Q: What does r2SCAN give for a slab model of the (101) surface of NiFe (~10 Å slab cut parallel to {111} of the cubic parent structure, with Ru occupying the outermost Fe sites)?
A: The net magnetization is 1.4 μB/atom.

Q: What does r2SCAN give for the (110) surface of CsCl-type SiCo [Pm-3m] (17.7 Å film)?
A: The net magnetization is 0.4 μB/atom.

Q: What does PBE give for the (110) CoCuAl₂ surface [P4/mmm] (12.2 Å slab)?
A: The net magnetization is 0.1 μB/atom.

Q: What does PBEsol give for the (100) FeNbO₄ surface [Cmmm] (9.8 Å slab) (remark: not the ground state)?
A: The net magnetization is 0.7 μB/atom.

Q: What does PW91 give for BaMoAsPO8 [Cm]?
A: The net magnetization is 0.2 μB/atom.

Task: estimate the LDA result for a 2D slab of Cr₂Cl₃Br₃.
Answer: net magnetization 0.8 μB/atom

Task: estimate the PBEsol result for the (0001) hexagonal Fe₃Ge surface (6.2 Å slab).
Answer: net magnetization 1.7 μB/atom

Task: estimate the BLYP result for the (001) surface of B20 MnSi [P213] (4.5 Å film).
Answer: net magnetization 1.1 μB/atom

Task: estimate the r2SCAN result for CaNi₂O₄ [I4₁/a].
Answer: net magnetization 0.3 μB/atom

Q: What does r2SCAN give for a (100) film of ThCo2As2 (about 8 Å thick (on the ordered crystal's own axes), with Ni for the outermost Co)?
A: The net magnetization is 0.1 μB/atom.

Task: estimate the r2SCAN result for the (112̄0) CoNiCu surface [P3m1] (3.7 Å slab).
Answer: net magnetization 0.9 μB/atom

Q: What does PBE give for the (112̄0) AgCrTe₂ surface [R3m] (6.2 Å slab)?
A: The net magnetization is 0.8 μB/atom.

Task: estimate the PBE result for the (100) PdNi₂ surface [Immm] (4.0 Å slab).
Answer: net magnetization 0.6 μB/atom

Q: What does WC give for L12 Fe₃Ga?
A: The net magnetization is 1.7 μB/atom.

Task: estimate the PBEsol result for the (111) surface of Fe [Fm-3m] (5.9 Å film) (remark: doubtful).
Answer: net magnetization 0.7 μB/atom

Experimentally, CoPt (P4/mmm) has a net moment of 1.2 μB/atom.
Q: What does LDA give for L11 CoPt [R-3m]?
A: The net magnetization is 1.0 μB/atom.